LiH (Fm-3m), +5.4% shear strain between [110] and [001]
functional: PBE
lowest zone-center optical phonon frequency (negative if imaginary): 586.2 1/cm
direction-averaged optical dielectric constant: 4.385
zero-frequency electronic refractive index (directional average): 2.094
observed: unstrained LiH (Fm-3m): electronic permittivity = 3.61, refractive index = 1.9847 (at 589.2 nm, 298 K, prism refraction)

Y3TiO6 (#189)
functional: MACE-MPA-0 (machine-learned potential)
lowest zone-center optical phonon frequency (negative if imaginary): 100.3 1/cm

YSc2In2N5 (#71)
functional: PBE
remark: doubtful
effective mass of electrons: 0.16 m₀

HfWC (#156)
functional: revPBE
calculated energy gap: 0.00 eV

Cd2TeSe (#8), ε_[010] = +3%, uniaxial
functional: PET-MAD-S 1.6 (machine-learned potential)
V/N: 32.3 Å³/atom

Cu2InAlO4 (#164)
functional: PBEsol
lowest zone-center optical phonon frequency (negative if imaginary): 50.88 1/cm

Mn2AlP2 (#65)
functional: PBE
remark: doubtful
net magnetization: 0.87 Bohr magnetons per atom

Na6S5O (#157), under biaxial strain of +3.6% in the (0001) plane, other dimensions fixed
functional: RPBE
effective mass of electrons: 0.36 m₀

half-Heusler LuPtBi
functional: r²SCAN
mean density of states in a window of roughly ±0.2 eV centred on EF: 0.047 states/eV per atom

WP (I41md), on the lattice of TaP
functional: PET-MAD-S 1.6 (machine-learned potential)
C44: 81.54 GPa
polycrystalline Poisson's ratio ν (Hill average): 0.281
longitudinal sound speed in the polycrystalline material: 4.947 km/s
speed of sound (shear waves, polycrystal): 2.729 km/s
Debye temperature from elastic constants: 361.8 K
observed: unstrained WP (Pnma): Debye temperature = 472 K (single crystal, calorimetric, low-temperature specific heat)

Co4NiSi10 (#71), shear strain of +1.8% between the [100] and [001] directions
functional: PET-OMat-S (machine-learned potential)
energy difference ΔE with respect to the unstrained lattice: 0.616 meV atom⁻¹
shear component of the stress tensor: 0.856 GPa

lithium copper vanadate (#74), (010) in-plane biaxial strain of -4.5%
functional: PBEsol
V/N: 9.5 Å³/atom
observed: unstrained LiCuVO4 (Imma): volume = 10.29 Å³/atom (diffraction)

PdPt2 (#164), at the lattice parameters of PdNi2
functional: EAM (force field)
remark: without LO-TO splitting
top zone-centre optical mode: 256 1/cm

W2Mo2Se7Te (#8), under biaxial strain of +1.5% in the (100) plane, other dimensions fixed
functional: rVV10
energy difference ΔE with respect to the unstrained lattice: 5.783 meV atom⁻¹
mean in-plane stress (negative in compression): 2.736 GPa

1T-SnSSe, under biaxial strain of +1.5% in the (0001) plane, other dimensions fixed
functional: PBE+D3(BJ)
mean nearest-neighbor separation: 2.661 Å
d_min(Se–first shell): 2.716 Å
distance from selenium to the furthest atom in its first coordination sphere: 2.716 Å

LiNa2CuSe2 (#187)
functional: LDA
remark: doubtful: it includes the strain energy of another functional's geometry
ΔHf: -0.87 eV per atom